DFT results

MgMn2Cl6 (C2/m, No. 12), neutral Mg monovacancy, 36-atom supercell; optB88-vdW (remark: not the ground state); net spin moment of the cell 38 μB; largest spin moment on one atom 4.597 μB
CoPt, (10-10) film, about 9 Å thick; PBEsol+DMFT; largest lasting moment of a d shell in the paramagnet 1.583 μB; largest instantaneous moment of a d shell 1.893 μB; mass enhancement of the quasiparticles 3.138
HfZrTi2Sn2S12 (P1, No. 1); optB86b-vdW (remark: doubtful: it includes the strain energy of another functional's geometry); energy of mixing from HfTiSnS6 and ZrTiSnS6 in the Cm structure 0.113 meV/atom
hexagonal ZrP (P63/mmc), Sc substituting for Zr, 25% Sc; MGGAC; density of states within about 0.4 eV of the Fermi level 0.334 states/eV per atom
Cu2Si (P-62m, No. 189), neutral Cu monovacancy (12-fold site), supercell size: 27 atoms, chemical potential limit: Si-rich; OFR2 (remark: doubtful: it includes the strain energy of another functional's geometry); defect formation energy 0.22 eV
RhPd8 (I4/mmm, No. 139); MVS; computed band gap 0.00 eV
Pb2CdSeTe2 (C2/m, No. 12), (110) surface, 8.3 Å slab; DFT-LDA; computed smallest direct gap 1.290 eV
ScInO3 (R3), P substituting for O (site 2 of 2), 1 in 24; DFT-LDA; net spin moment of the cell 1 μB; largest spin moment on one atom 0.571 μB
In4PAsSb2 (P-4m2, No. 115), neutral P monovacancy, 32-atom supercell, elemental reference states; HSE (remark: doubtful: it includes the strain energy of another functional's geometry); defect formation energy 2.62 eV
BaSr8Ca4, film with its surfaces parallel to the (100) planes, slab thickness of about 7 Å, indexed in the ordered cell, Ca atoms nearest the surface replaced with Li; r²SCAN; computed band gap 0.00 eV
HfTiMoPd (P4mm, No. 99), neutral Mo monovacancy, 32-atom supercell, elemental reference states; GGA-PBEsol; defect formation energy 2.27 eV
Ti2AgAl3 (P3m1, No. 156), neutral Ti-on-Ag antisite defect, 24-atom supercell, elemental reference states; LAK (remark: doubtful: it includes the strain energy of another functional's geometry); defect formation energy -0.14 eV
KMnSb (P4/nmm), (100) surface, 9.1 Å film; GGA-PBEsol (remark: not the ground state); work function 2.76 eV
ordered AlP0.6As0.4 (Cm, No. 8), (010) surface, 7.8 Å slab; PBEsol+D3(BJ); ionization energy 5.59 eV
Cs2LiBiCl6 (Fm-3m, No. 225), La-for-Bi substitution, substituted fraction x = 1/4; r²SCAN0; computed widest gap near the Fermi level 5.667 eV; computed gap between filled and empty levels 5.667 eV
Fe2Pt4Ni3 (C2/m, No. 12); r²SCAN; lattice constant a 8.216 Å; lattice constant b 3.803 Å; lattice constant c 7.913 Å; density 14.93 g/cm³; mean distance to the nearest neighbour 2.578 Å; β of the conventional cell 106.0 °
ZrSn2Se6 (R-3, No. 148); HSE06+D3; computed band gap 0.94 eV
CsNa2TaSe4 (I-42m, No. 121); r²SCAN; volume 33.3 Å³/atom
Nb2MoN3 (P-6m2, No. 187); GGA-PBEsol; density of states within about 0.4 eV of the Fermi level 0.402 states/eV per atom
Sc2ZrCoCu2Al3 (Amm2); TM (remark: doubtful: it includes the strain energy of another functional's geometry); energy of formation -0.44 eV/atom
D019 WIr3; GGA-PBEsol; volume 14.3 Å³/atom; vs measured: volume = 14.35 Å³/atom (diffraction)
B5P2AsSb2 (C2, No. 5), (100) surface, 15.3 Å slab; SCAN; computed band gap 0.45 eV
SrSn2Te3 (Immm, No. 71); BEEF-vdW; mean electron mass 0.14 m_e
YBiV2O8 (I-4m2), (100) surface, 10.8 Å film; r²SCAN+rVV10; surface energy 0.65 J/m2